First-principles data

AgC2N3 (space group Pnma) by DFT-r2SCAN (remark: doubtful) => effective mass of electrons 0.72 m_0
Cr2InScO8 (space group P-3m1) by MS-PBEl => formation enthalpy -1.90 eV atom⁻¹
Hg3Zn2CdSe3Te3 (space group Cm) by DFT-PBEsol => formation enthalpy -0.33 eV atom⁻¹
AlNi5 (space group P4/mmm) by PBEsol+DMFT => theoretical band gap 0.00 eV
C2H8MgN2O4Se2 (space group P21/c), pressurized to 8 GPa by rVV10 => average volume per atom 9.8 Å3/atom
Na2H16SO12 (space group P-1), +1.5% biaxial strain in the (001) plane by TASK => theoretical band gap 8.21 eV
GaW2Ta (space group Ama2) by vdW-DF-cx => electronic DOS in a window of about ±0.2 eV centered on the Fermi energy 0.435 states/eV per atom
CIN (space group R3m), at 1 GPa by r2SCAN+D3(BJ) => effective mass of electrons 0.86 m_0
C34H24O2 (space group C2/c) by r2SCAN+D3(BJ) => D_calc 1.367 g/cm³, mean nearest-neighbour (NN) spacing 1.141 Å, lattice parameter a 24.50 Å, length of lattice vector b 5.210 Å, c 20.58 Å, β (conventional cell) 120.8 degrees
tetragonal WO3 (space group P4/ncc), +1.5% axial strain in the [001] direction by DFT-PBEsol => lattice parameter a 5.257 Å, c 7.950 Å, D_calc 7.009 g/cm³, mean nearest-neighbour (NN) spacing 1.833 Å, shortest O nearest-neighbour distance 1.765 Å, maximum first-shell bond length around oxygen 1.901 Å; vs experiment: unstrained WO3 (P21/c): density = 7.16 g/cm³ (specific gravity); unstrained WO3 (P4/ncc): a = 5.288, c = 7.863 Å (diffraction)
C30H16N9 (space group P-1) by HSE06+D3(BJ) => magnetic moment 0.02 μB/atom
SnGe4Te5 (space group Cm) by DFT-PBEsol => average volume per atom 27.1 Å3/atom